| Compound | Symmetry | Case | Method | Remark | Highest zone-center phonon [cm⁻¹] | experiment |
|---|---|---|---|---|---|---|
| Hf2CN | R-3m, No. 166 | - | PBE | without LO-TO splitting | 645 | - |
| SnS2 | - | sheet | PET-MAD-S 1.6 (machine-learned potential) | without LO-TO splitting | 367 | - |
| Li2ScInI6 | Fm-3m | - | PET-OMat-S (machine-learned potential) | without LO-TO splitting | 186 | - |
| ordered Sc0.5In0.5N | R-3m, No. 166 | uniaxial [0001] strain of -4.5%, laterally clamped | optB88-vdW | without LO-TO splitting | 597 | - |
| CsCl-type ScMg | - | uniaxially strained by -1% along [110] | r2SCAN | without LO-TO splitting | 273 | - |
| high-temperature tetragonal NbPO5 | - | (001) in-plane biaxial strain of -3% | PBE | without LO-TO splitting | 1193 | - |
| ordered Sn0.25Si0.75 | P3m1, No. 156 | at p = 3 GPa | PBE | without LO-TO splitting | 470 | - |
| anatase TiO2 | I41/amd | -2.25% uniaxial strain along [001] | rev-vdW-DF2 | without LO-TO splitting | 629 | unstrained TiO2 (anatase, I41/amd): highest zone-centre phonon 639 cm⁻¹ (powder, Raman) |